Calculated properties

Q: What does r²SCAN+D3(BJ)-ATM give for ordered Mg0.5Zn0.5BeSe2 in I-4, #82?
A: The formation energy is -1.01 eV atom⁻¹.

Q: What does PBEsol give for KAuC2 in P4_2/mmc, #131?
A: The static dielectric constant is 9.6.

Q: What does PBEsol give for Hf2NbRh6Zn3 in Immm?
A: The mean interatomic distance between niobium and its 8 nearest neighbouring atoms is 2.643 Å.

Task: estimate the PBEsol result for ordered Cs0.5Rb0.5PbCl3 in Pmn2_1, #31.
Answer: formation energy -1.55 eV atom⁻¹

In experiments on unstrained HfO2 (phase not stated), the smallest direct gap is 5.9 eV.
Task: estimate the v2-sregTM result for HfO2 in P42/nmc (-1.5% biaxial strain in the (110) plane).
Answer: theoretical smallest valence-to-conduction band gap at the same k-point 4.789 eV

Q: What does Stillinger-Weber (force field) give for Cd4Zn3S7 in R3m, #160?
A: The lowest zone-centre optic mode frequency (negative when imaginary) is 36.27 cm⁻¹.

Task: estimate the PET-OMat-S+D3(BJ) (machine-learned potential) result for CsScTe2 in R3m, #160.
Answer: shear modulus (VRH average) 18.36 GPa, isotropic Young's modulus in the Voigt–Reuss–Hill (VRH) scheme 46.14 GPa, C11 50.01 GPa, C12 18.79 GPa, C13 20.34 GPa and C33 68.82 GPa

Q: What does PBEsol give for Ba2Zn in Amm2, #38 (remark: without LO-TO splitting)?
A: The ω_max(Γ) is 115 cm⁻¹.

Q: What does PBEsol0 give for HfPb3O8 in Immm, #71 (remark: doubtful: the cell and its end members may not have kept one structure)?
A: The ΔH_mix relative to PbO2 (P42/mnm) and HfO2 (P42/mnm) is 17.45 meV/atom.

Task: estimate the r2SCAN result for AgAlSe2 in P-4m2.
Answer: formation energy -0.71 eV atom⁻¹

Q: What does HSE03 give for SrPbZn2O2S2 in P3m1, #156?
A: The theoretical energy gap is 3.13 eV.

Q: What does vdW-DF-C09 give for FeNi5 in Cmmm (on the lattice of PdNi5)?
A: The net magnetic moment μ is 1.00 μB per atom.

Q: What does r2SCAN give for LiS8 in C2, #5?
A: The density ρ is 2.216 g/cm³, the average nearest-neighbor distance is 1.978 Å, the unit cell dimension a is 10.41 Å, the b-axis length is 7.444 Å, the lattice parameter c is 6.270 Å and the angle between the a and c axes of the conventional cell is 125.7 deg.

Task: estimate the PET-OMat-S (machine-learned potential) result for Al7As5Sb2 in R3m (at 1.5 GPa).
Answer: mean atomic volume 24.8 Å^3/atom

Task: estimate the mBEEF result for Ga2InNSb2 in Imm2.
Answer: DOS near E_F (about ±0.2 eV) 0.071 states/eV per atom

Task: estimate the HSE06 result for LaTeF in C2/m, #12.
Answer: theoretical energy gap 1.60 eV

Task: estimate the PBEsol result for Cu2HgSnS2Te2 in Fmm2, #42.
Answer: bulk modulus K 60 GPa

Task: estimate the PET-OMat-S (machine-learned potential) result for Sr2Ni3 in Immm, #71.
Answer: bulk modulus K 51 GPa

Task: estimate the N12 result for Ba2CaSe3 in P-3m1, #164.
Answer: theoretical smallest valence-to-conduction band gap at the same k-point 2.271 eV

Task: estimate the PBEsol result for Al2PtPd in P4/mmm, #123 (remark: without LO-TO splitting).
Answer: ω_max(Γ) 346 cm⁻¹

Task: estimate the HSE06 result for Cs2NiF5 in P4/mmm, #123 (uniaxially strained by -1.2% along [001]).
Answer: highest Gamma-point phonon wavenumber of the calculated cell 582.7 cm⁻¹, maximum local spin moment 0.878 μB, strain energy E_s 0.565 meV/atom and σ_uniaxial (tensile > 0) -0.713 GPa

Task: estimate the r2SCAN result for MgCd2Se3 in P-3m1.
Answer: C33 117.3 GPa, C44 36.00 GPa, Hill-averaged Poisson ratio 0.275, longitudinal sound velocity v_l (polycrystalline) 4.408 km s⁻¹, polycrystalline transverse sound velocity 2.456 km s⁻¹ and elastic-constant Debye temperature T_D 289.5 K

Q: What does HSE06 give for Ti2PdSi2 in P4/mbm, #127 (remark: doubtful: it includes the strain energy of another functional's geometry)?
A: The formation energy is -0.88 eV atom⁻¹.

Task: estimate the r2SCAN result for CaLaIrRuSn2 in Pmm2, #25.
Answer: density ρ 8.080 g/cm³, average nearest-neighbor distance 2.824 Å, mean interatomic distance between ruthenium and its 4 nearest neighbouring atoms 2.697 Å and mean interatomic distance between iridium and its 4 nearest neighbouring atoms 2.697 Å

Q: What does rVV10 give for ordered Zr0.5Hf0.5S1.5Te0.5 in P3m1, #156 (+1% equibiaxial strain in (0001), other strain components zero)?
A: The DOS near E_F (about ±0.2 eV) is 0.249 states/eV per atom, the strain energy E_s is 1.653 meV/atom and the direction-averaged in-plane stress σ_ip (positive for tension) is 1.174 GPa.

Task: estimate the mTASK result for K2NaAs in F-43m, #216.
Answer: average electron effective mass 0.32 m₀

Q: What does rVV10 give for WSeCl4 in P-1, #2 (at the lattice parameters of WSCl4) (remark: without LO-TO splitting)?
A: The ω_max(Γ) is 367 cm⁻¹.

Q: What does r2SCAN give for La3LuLi4O4 in I4mm, #107?
A: The DOS near E_F (about ±0.4 eV) is 0.452 states/eV per atom.

Q: What does TASK give for Ba3SrTaNbS9 in P3m1, #156?
A: The average electron effective mass is 0.48 m₀.

Task: estimate the r2SCAN result for ordered Mg0.125Zn0.875O in P3m1, #156.
Answer: unit cell dimension a 6.478 Å, lattice parameter c 5.200 Å, density ρ 5.361 g/cm³, average nearest-neighbor distance 1.968 Å and mean interatomic distance between oxygen and its 4 nearest neighbouring atoms 1.972 Å

Q: What does HISS+SOC give for Cd4Zn2Se5Te in P3m1, #156 (at a pressure of 1.5 GPa)?
A: The mean atomic volume is 26.8 Å^3/atom.

Experiment gives CuGaO2 (Pna21) a band gap of 1.47 eV (powder, diffuse reflectance absorption edge).
Task: estimate the LDA result for 2H delafossite CuGaO2.
Answer: theoretical smallest valence-to-conduction band gap at the same k-point 1.746 eV